Simulation summary

r2SCAN+rVV10 run on Br2Mg (P-3m1) finished: theoretical density = 3.85 g/cc, decomposition energy ΔE_d (compound minus competing phases) = -929 meV/atom, cohesive energy = 3.30 eV/atom; vs measured: density = 3.72 g/cm³ (given as specific gravity), cohesive energy = 3.12 eV per atom (heats of formation)
r²SCAN run on Cu3Se2Tl (C2/m) finished: theoretical density = 7.78 g/cc, decomposition energy ΔE_d (compound minus competing phases) = 20 meV/atom, cohesive energy = 3.38 eV/atom
r2SCAN+rVV10 run on Tl2O2(CO3) (Cmcm) finished: theoretical band gap = 0.0 eV
GGA-PBEsol run on Ir2Os2Pt (R-3m) finished: magnetic moment = 0.0 Bohr magnetons per atom
r2SCAN+rVV10 run on Ca3H2La8N9 (C2/m), (40-3) slab finished: WF = 2.1 eV
r2SCAN+rVV10 run on O7PbV2 (R-3) finished: ΔH_f = -2.0 eV/atom
r²SCAN run on Cu2Si2Ti (Immm) finished: ΔH_f = -0.3 eV/atom
r²SCAN run on AcCuSi (P6_3/mmc), (10-11) slab finished: surface formation energy = 1.2 J m-2
r²SCAN run on AlNNd2O3 (I4mm) finished: average volume per atom = 12 Å^3/atom; vs measured: volume = 12.28 Å³/atom (diffraction)
HSE run on Ba2Sb2Sr (Pnma) finished: theoretical band gap = 1.0 eV
VASP (PBEsol) run on cubic (3C) SiC with boron doping of 10^17.5 cm⁻³, grown at 1400 °C, an anion share of 1 and a hydrogen pressure of 10^−1 bar (remark: hydrogen from H2 or its compound with the anion, whichever gives it the lower chemical potential) finished: base-10 logarithm of the hole concentration per cm³ = 17.40, log10 of the compensating charge density in e/cm³ = 14.22, supersaturation in energy terms = -0.268 eV
HSE run on FOTi (P2_1/c) finished: theoretical band gap = 1.6 eV